DFT results

formula  symmetry  system  method  remark  result  experiment
Cu2Zn3Ca  Cmmm, #65  -  LDA  doubtful: it includes the strain energy of another functional's geometry  energy of mixing from CaCu5 and CaZn5 in the P6/mmm structure -31.97 meV/atom  -
Mo2S3Se  P21/m  sheet, 2 layers  r2SCAN+D3(BJ)  -  electron affinity 4.04 eV  -
SiGe  Iba2  -  PBE  -  density of states within about 0.4 eV of the Fermi level 0.149 states/eV per atom  -
MgAl2SiO6  P-3m1  neutral Mg vacancy, 40-atom cell, from the pure elements  PBE+D3(BJ)  -  formation energy 9.26 eV  -
bronze-phase TiO2  -  -  r2SCAN  -  calculated smallest direct gap 3.401 eV  TiO2 (anatase, I41/amd): smallest direct gap 3.98 eV (experiment quoted from earlier work)
IrLaSi3  I4mm, #107  arsenic-on-silicon substitution (5-fold site), site fraction 1/15  r2SCAN  -  substitution energy -0.19 eV  -
Pt4GeSi3  Pm  Sb substituting for Si (site 2 of 3), 1 in 12  PBE  -  lattice constant a 5.761 Å; lattice constant b 3.695 Å; lattice constant c 6.078 Å; mean distance from the doped site to its 8 nearest neighbours 2.784 Å; change in volume per atom 2.552 %  -
ZnHg4Te5  Cm, #8  neutral vacant mercury site (site 3 of 4), vs. pure elements, 30 atoms/cell  PBEsol  doubtful  formation energy 1.36 eV  -
wurtzite CdSe  P63mc  (10-10) surface, 11.2 Å film  PBE+D3(BJ)  -  electron affinity 4.34 eV  CdSe (P63mc): electron affinity 4.95 eV (approximate value)
CuAuCs6O2  P-6m2, #187  neutral vacant oxygen site, vs. pure elements, 30 atoms/cell  MACE-MPA-0 (machine-learned potential)  -  formation energy 3.55 eV  -
AlSc2N3  I4/mmm, #139  -  PBE  -  elastic constant C44 178.0 GPa  -
ZnCdNBr(11-20) surface  R3m, #160  6.9 Å thin film  PBE  -  mean distance to the nearest neighbour 2.139 Å; distance between the film's outermost nuclei 10.17 Å; shortest distance between two atoms 1.950 Å  -
VWS4  C2/m, #12  2D sheet, 3-layer slab  PBE+D3(BJ)  -  cleavage energy 0.62 J/m²  -
NaBS2(010) surface  P21/c, #14  8.2 Å thin film  RPBE  -  ionization potential 5.07 eV  -
Nb(001) surface  -  8.2 Å thin film  r2SCAN+SOC  -  surface energy 2.43 J/m²  Nb (Im-3m): mean surface energy 2.1 J/m² (high temperature, near melting point)
SnNbS3Se  Cm, #8  -  r2SCAN+D3(BJ)  -  formation energy -0.81 eV per atom  -
Al2InAs3(11-20) surface  P3m1, #156  8.2 Å thin film  PBEsol  -  ionization potential 5.25 eV  -
GaIn2Te2Se(11-20) surface  P3m1, #156  6.3 Å thin film  r2SCAN  -  work function 4.63 eV  -
WS2  P63/mmc, #194  2D sheet, 1-layer slab  HSE06  -  electron affinity 3.64 eV  WS2 (R3m): electron affinity 3.62 eV (film, 1 layer, inverse photoemission with UPS)
Mg2CdZn3S6  P3m1  -  HSE06@PBE  -  calculated widest gap near the Fermi level 2.991 eV; calculated gap between filled and empty levels 2.991 eV  -
PdPtSi(100) surface  I-4m2, #119  6.1 Å thin film  PBE  doubtful  density of states within about 0.2 eV of the Fermi level 0.235 states/eV per atom  -
Fe2Co5  C2/m  (100) surface, 4.1 Å film  PBE  doubtful: it includes the strain energy of another functional's geometry  surface energy 2.30 J/m²  -
V2MgO6(110) surface  C2/m, #12  9.6 Å thin film  PBE+U  doubtful: it includes the strain energy of another functional's geometry  surface energy 0.60 J/m²  -
NbYO4  P2/c, #13  tungsten-on-niobium substitution, site fraction 1/4  PBE0@PBE  -  calculated widest gap near the Fermi level 3.415 eV; calculated gap between filled and empty levels 2.084 eV; net spin moment of the cell 1 μB; largest spin moment on one atom 0.635 μB  undoped NbYO4 (C2/c): band gap 4.4 eV (transmittance)